With PBEsol, with HSE06's band energies, we obtain for rhombohedral ScBiO3 [R3c, no. 161] a product of the electron mobility and the 3/2 power of the relative DOS effective mass of 59 cm²/Vs and an electron mobility along the c axis of 28 cm²/Vs.
With r2SCAN, we obtain for tetragonal CoErC [P42/mmc, no. 131] a K_0 of 143 GPa.
With isotropic Eliashberg theory in r2SCAN, we obtain for orthorhombic Zr6N2H [Pnnm, no. 58] a T_c obtained from the isotropic Eliashberg equations with the r²SCAN functional of 2.0 K.
With strained cells' stresses (r2SCAN+rVV10), we obtain for tetragonal In2TeSe2 [I41md, no. 109] a P-wave modulus (AMSET input) of 33 GPa.
Calculations on monoclinic AlAgSeS [Cc, no. 9] with HSE06+D3 yield a formation energy of -0.8 eV per atom.
Calculations on orthorhombic Be2NbZr [Amm2, no. 38] with r2SCAN yield a signed spin polarisation of the current (majority +, minority −) of 0.00 %, a smallest principal value of the plasma frequency tensor of 3.31 eV, a maximum plasma frequency over all directions of 3.66 eV, a bulk resistivity times mean free path, ρ_0λ of 13.0 10⁻¹⁶ Ω m², a ρ × λ (best axis) of 11.6 10⁻¹⁶ Ω m² and a worst-axis ρλ product of 14.5 10⁻¹⁶ Ω m².
Calculations on the (110) surface of Sm3Au3Bi4 [I-43d] with r2SCAN (remark: may be polar) yield a γ_surf of 0.9 J/m².
With r2SCAN+U, we obtain for monoclinic Mo2La4CaO12 [C2/m, no. 12] a density of 5.65 g/cm^3 and an E_compound − E_competing phases of 25 meV/atom.
With r2SCAN, we obtain for CaCu5-type Ni5La a volume of 14 Å3/atom. When Ni5La (P6/mmm) is measured, the volume is 14.42 Å³/atom (diffraction).
With r2SCAN, we obtain for monoclinic KNbO8P2 [P21/c, no. 14] (remark: without LO-TO splitting) a highest optical phonon frequency at Γ of 1291 cm-1.
With r2SCAN, we obtain for Ca3Ag2Zn2P4 [P-3m1] a phonon mean-free-path at a normalised accumulated thermal conductivity of 0.5 at room temperature (Peierls–Boltzmann equation, r²SCAN) of 14.9 nm and a 4-phonon to total scattering rate ratio for heat-carrying modes (phonon BTE, r2SCAN, 300 K) of 10.1 %.
Calculations on Li2VF6 [P42/mnm] with r2SCAN+U yield a calculated E_g^dir of 1.50 eV.
Calculations on trigonal InZnON [P3m1, no. 156] with evGW0 yield a calculated energy band gap of 1.1 eV.
With r2SCAN, with independent particles, we obtain for tetragonal InPtGe [P4/nmm, no. 129] a film extinction coefficient at 193 nm of 2.15 and a n (film, λ = 193 nm) of 1.62.
With G0W0@r2SCAN, we obtain for monoclinic IrNiB [P21/m, no. 11] (start: r²SCAN) a τ_e at 2 eV (G₀W₀) of 5.9 fs, a G0W0 electron inelastic mean free path at 2 eV of 3.8 nm, a τ_h at 2 eV (G₀W₀) of 2.8 fs, a hole λ_inel (2 eV, G₀W₀) of 0.6 nm and a G0W0 electron inelastic mean free path at 5 eV of 1.2 nm.
Calculations on tetragonal SnPd5As [P4/mmm, no. 123] with r2SCAN yield a spectral width of the hyperbolic region of 0.00 eV, a C* (CIE L*C*h) of 8, a perceptual lightness L* of 83, an a* value of -1, a b* (yellowness/blueness) of 8 and a lowest plasma energy E_p over electric-field directions of 4.41 eV.